DFT results

r²SCAN predicts that Zr$_{16}$CoSi$_7$ [I422, No. 97] has a formation energy of -0.72 eV per atom.

r²SCAN+rVV10 predicts that the (110) facet of Ga$_8$BiSb$_7$ [F$\bar{4}$3m, No. 216] has a surface energy of 0.66 J/m².

r²SCAN predicts that CsCu$_3$O$_2$ [P$\bar{3}$m1, No. 164] (remark: another defect is cheaper) has an energy of the cheapest swap of two unlike atoms of 2.64 eV.

the study of adsorption in BEEF-vdW (on RPBE's structures) gives the (210) surface of HfZrSb [Pnma] a spread of the adsorption energy of CO over BEEF-vdW's ensemble of 0.28 eV.

the study of a defect (r²SCAN, along one configuration coordinate) predicts that a Na-on-La substitution (NaLa) in La$_2$O$_2$(O$_2$) [C2/m, No. 12] has a width of the defect's emission band at half its height, at 300 K of 0.79 eV and a defect's Huang-Rhys factor of 13.3.

r²SCAN gives the (210) facet of TaNiP [Pnma, No. 62] (spin polarisation off) a surface energy of 1.72 J/m².

HSE06 gives K2CaWO2(PO4)2 [C2] a calculated band gap of 4.79 eV.

r²SCAN+rVV10 predicts that PbZrO4 [I41/a] has a bulk modulus of 178 GPa.

r²SCAN gives TiTa$_2$W$_8$ [C2/m, No. 12] a formation energy of -0.07 eV per atom.

r²SCAN predicts that RbNbSBr4 [P4/n] has a bulk modulus of 10 GPa.

GW (G₀W₀@HSE06) gives Sc$_2$Te$_3$ [Fddd, No. 70] (start: HSE06) a calculated band gap of 1.06 eV.

r²SCAN gives Mg$_5$Tc$_2$ [I4/mmm, No. 139] a volume of 19.1 Å³ per atom.

r²SCAN gives TaSi [Fm-3m] a formation energy of -0.05 eV per atom.

r²SCAN predicts that Y$_2$WO$_6$ [P2$_1$2$_1$2$_1$, No. 19] has a formation energy of -3.31 eV per atom. Experiment gives Y2WO6 (P2/c) a formation enthalpy of -2929 kJ/mol.

r²SCAN gives one-dimensional long-period superstructure PdCu3 [P4/mmm] a formation energy of -0.10 eV per atom.

r²SCAN predicts that Fe$_3$Se$_4$ [C2/m, No. 12] has a largest atomic moment of 3.27 μB, a magnetisation of 0.00 T, a size of the spin polarisation at Fermi level of 0.00 % and a lead of parallel spins over the best other order of -162 meV per magnetic atom. As measured, it has an ordered moment of 2.89 μB (monoclinic Cr3S4 type, powder, for Fe, 4.2 K, neutron diffraction) and a saturation magnetisation of 0.101 T (monoclinic, NiAs type with ordered vacancies, single crystal, 90 K, torque).

r²SCAN+rVV10 predicts that Sc$_4$SbTe$_4$ [C2/m, No. 12] has a density of 5.44 g/cm³, an energy above competing phases of 6 meV/atom, a cohesive energy of 4.67 eV/atom and a states at Fermi level of 0.30 per eV per atom.

r²SCAN+rVV10, against HSE06's band edges gives N on O's site in Cs2PbO2 [P-1] a defect's donor level, below the conduction-band bottom of 2.20 eV, a defect's acceptor level, above the valence-band top of 1.53 eV and a defect's deepest level, from the nearer band edge of 1.17 eV.

r²SCAN predicts that CsPd$_5$As$_3$ [Cmcm, No. 63] has a density of 8.25 g/cm³, an energy above competing phases of 23 meV/atom, a cohesive energy of 3.76 eV/atom and a states at Fermi level of 0.46 per eV per atom.

r²SCAN gives CsAg [R$\bar{3}$m, No. 166] a density of 3.76 g/cm³, an energy above competing phases of 31 meV/atom, a cohesive energy of 1.75 eV/atom and a states at Fermi level of 0.27 per eV per atom.

r²SCAN gives the (01-11) surface of Pt2Au [P-3m1] a work function of 5.58 eV.

r²SCAN with the RPA's correction gives a neutral O vacancy (VO) in HfOS [P2$_1$3, No. 198] an energy of a vacancy of O with the RPA's correction of 6.39 eV.

r²SCAN+rVV10 predicts that Sc$_3$AsTe$_2$ [C2/m, No. 12] has an elongation of the equilibrium shape of 1.01, a flatness of the equilibrium shape of 1.001, a share of the equilibrium shape on its main form of face of 67 %, a mean surface energy of the equilibrium shape of 0.66 J/m² and a formation energy of a 5 nm particle of -1.315 eV per atom.

r²SCAN+rVV10 predicts that ordered GaSb$_{0.5}$As$_{0.5}$ [I$\bar{4}$2d, No. 122] has an elongation of the equilibrium shape of 1.03, a flatness of the equilibrium shape of 1, a share of the equilibrium shape on its main form of face of 53 %, a mean surface energy of the equilibrium shape of 0.77 J/m², a formation energy of a 5 nm particle of -0.151 eV per atom and a sphericity of the equilibrium shape of 0.94.

r²SCAN+U predicts that CoZr$_2$O$_5$ [Cmcm, No. 63] has a density of 4.91 g/cm³ and an energy above competing phases of 62 meV/atom.

r²SCAN gives Fe$_2$Ni$_3$ [I4/mmm, No. 139] a mean surface energy of the equilibrium shape of 2.433 J/m², a share of the equilibrium shape on its main form of face of 42 %, a flatness of the equilibrium shape of 1.03, an elongation of the equilibrium shape of 1, a sphericity of the equilibrium shape of 0.96 and a formation energy of a 5 nm particle of 0.126 eV per atom.

r²SCAN+rVV10 predicts that the (110) facet of AgCuHgSnTe$_4$ [I$\bar{4}$, No. 82] has a surface energy of 0.46 J/m².

r²SCAN gives the (10-10) surface of MgRhBi2 [P-3m1] a work function of 4.08 eV.

r²SCAN gives Ti5Te [C2/m] (no spin) a formation energy of -0.23 eV per atom.

r²SCAN+rVV10 predicts that ordered Y$_2$Se$_{2.5}$S$_{0.5}$ [C2/m, No. 12] has a shear modulus of 25 GPa and a Young's modulus of 64 GPa.

HSE06 predicts that Y$_3$CoO$_6$ [Cmc2$_1$, No. 36] has a calculated band gap of 3.31 eV.

r²SCAN predicts that a neutral O vacancy (VO) in Cs$_2$RuO$_4$ [Pnma, No. 62] (O-rich growth conditions) has a formation energy of 2.03 eV.